Simulation summary

## GeSi₂O₆ in C2, neutral vacant O site (site 1 of 3), 36-atom cell, μ_i = μ_i(pure element)
LDA results
remark: doubtful: it includes the strain energy of another functional's geometry
defect formation energy: 4.39 eV

## SnCuO₂ in P4mm, 2D sheet, thickness of 2 layers
PBE+D3(BJ) results
cleavage energy: 0.39 J/m2

## PtNiGeSi in Pmn21, (100) surface, 3.5 Å film
RPBE results
density of states within about 0.2 eV of the Fermi level: 0.643 states/eV per atom

## MgZn₂S₃, slab cut parallel to the (010) plane, around 12 Å thick, {110} surface in the parent cubic setting
PBE0@PBE results
calculated smallest direct gap: 4.616 eV

## zinc-blende GaSb in F-43m, (110) surface, 13.0 Å film
LDA results
ionization energy: 4.70 eV
measured: ionisation energy = 4.91 eV ((110) face)

## GeSi2 in P3m1, (11-20) surface, 7.9 Å film, hydrogen-capped
HSEsol results
calculated band gap: 1.83 eV

## Mg₂SnSiN₄ in I4̄, Cu incorporated on the Mg sublattice (site 1 of 2), 1 out of 8
PBEsol results
substitution energy: 3.35 eV

## RuNi in R3̄m, (101̄0) face, 6.0 Å thick film
PBE results
mean distance to the nearest neighbour: 2.503 Å
distance between the film's outermost nuclei: 5.075 Å
shortest distance between two atoms: 2.441 Å

## LaTh₃Zn₂ in Fmm2, neutral vacant Zn site, supercell size: 24 atoms
PBEsol results
density of states within about 0.4 eV of the Fermi level: 1.201 states/eV per atom

## Al₅As₂Sb₃ in I4̄m2, (100) face, 8.5 Å thick film
PBE results
remark: doubtful: it includes the strain energy of another functional's geometry
surface energy: 0.56 J/m2

## Ta₂NbC₃ in C2/m, W incorporated on the Nb sublattice, 1 out of 5
PET-MAD-S 1.6 (machine-learned potential) results
substitution energy: 1.83 eV

## Sc₂Cd₂InGaC₄ in I4̄2m
r2SCAN results
highest zone-centre vibration of the computed cell: 535.5 cm⁻¹

## AlBN₂ in Pmc2₁
PBEsol results
energy of formation: -1.16 eV/atom

## TiO, slab cut parallel to the (112̄0) plane, ~8 Å thick, outermost Ti replaced by Si
PBE results
ionization energy: 4.30 eV

## Ga₇As₃PSb₃ in P1
HSEsol results
remark: doubtful: it includes the strain energy of another functional's geometry
energy of mixing from Ga7As4Sb3 and Ga7P4Sb3 in the R3 structure: -1.517 meV/atom

## stannite Cu₂CdSnSe₄, neutral vacant Sn site, supercell size: 32 atoms
B3LYP results
calculated widest gap near the Fermi level: 0.250 eV
calculated gap between filled and empty levels: 0.000 eV
measured: undoped Cu2CdSnSe4 (I-42m): band gap = 0.96 eV

## RhPtO₄ in P3m1
r2SCAN results
remark: doubtful
density of states within about 0.4 eV of the Fermi level: 0.443 states/eV per atom

## Nb5TeSeS2 in Cm
optB88-vdW results
density of states within about 0.4 eV of the Fermi level: 0.546 states/eV per atom

## LaYO₃ in P3m1, (112̄0) face, 3.8 Å thick film
PBE results
remark: doubtful: it includes the strain energy of another functional's geometry
surface energy: 0.93 J/m2

## InGaN₂ in P3m1
WC results
remark: doubtful: it includes the strain energy of another functional's geometry
energy of formation: -0.35 eV/atom

## Co₂GeSi in P2₁, (100) face, 13.6 Å thick film
PBEsol results
work function: 4.61 eV

## GeSc2SeTe3 in Imm2
PBEsol results
calculated band gap: 0.00 eV

## AlBP₂ in P3m1, (112̄0) face, 7.0 Å thick film
PBEsol results
surface energy: 0.69 J/m2

## TiMoN₂ in P3̄m1, (101̄0) face, 9.8 Å thick film
AM05 results
work function: 4.20 eV